* Sr2MnAs2 (Ibam): DFT (r2SCAN) V/N 27.3 Å3/atom
* NiWP (#129): DFT (r2SCAN) V/N 12.3 Å3/atom
* LiNa2As (#63): r2SCAN+rVV10 V/N 22.3 Å3/atom
* Ni4Zr3Ge2Te2 (#121): DFT (r2SCAN) V/N 19.0 Å3/atom
* Lu2NaHF6 (#8): DFT (r2SCAN) V/N 11.7 Å3/atom
* Al3CrO6 (R3): r2SCANh V/N 8.7 Å3/atom
* LiK3SiO4 (#5): DFT (PBE) V/N 16.7 Å3/atom [experiment: LiK3SiO4 (P21/c): volume 15.41 Å³/atom (diffraction)]
* Mo3Se4 (#176): DFT (r2SCAN) V/N 20.9 Å3/atom [experiment: Mo3Se4 (R-3): volume 21.06 Å³/atom (diffraction)]
* SrSn3 (Pm-3m): r2SCAN+rVV10 V/N 27.9 Å3/atom
* Ge2W5As2Te10 (#187): r2SCAN+rVV10 V/N 25.4 Å3/atom
* FeLi2F6 (#12): r2SCAN+U V/N 9.9 Å3/atom
* C15 NbCo2 (Fd-3m): DFT (PBE) V/N 12.7 Å3/atom [experiment: volume 12.95 Å³/atom (diffraction)]
* K2Mn3I8 (R-3m): r2SCAN+U+rVV10 V/N 38.9 Å3/atom
* CsBaInBr4 (Imma): DFT (r2SCAN) V/N 49.8 Å3/atom
* NiMnSe2 (R3m): DFT (r2SCAN) V/N 18.1 Å3/atom
* BeCsF3 (#62): r2SCAN0 V/N 18.1 Å3/atom [experiment: volume 18.54 Å³/atom (diffraction)]
* Al9Os8 (#139): DFT (r2SCAN) V/N 13.5 Å3/atom
* NbCs2F6 (#12): DFT (PBE) V/N 20.8 Å3/atom [experiment: NbCs2F6 (P-3m1): volume 19.50 Å³/atom (293 K, diffraction)]
* Mn2Ti2H (#74): DFT (r2SCAN) V/N 12.0 Å3/atom
* GdAuBi (F-43m): DFT (r2SCAN) V/N 27.9 Å3/atom
* ScBiTe3 (#160): rev-vdW-DF2 V/N 31.9 Å3/atom
* RhBaSi (#198): r2SCAN+rVV10 V/N 24.1 Å3/atom
* Bi3SnCd2 (#12): DFT (r2SCAN) V/N 37.5 Å3/atom
* Au2I5Br (#1): r2SCAN+rVV10 V/N 36.0 Å3/atom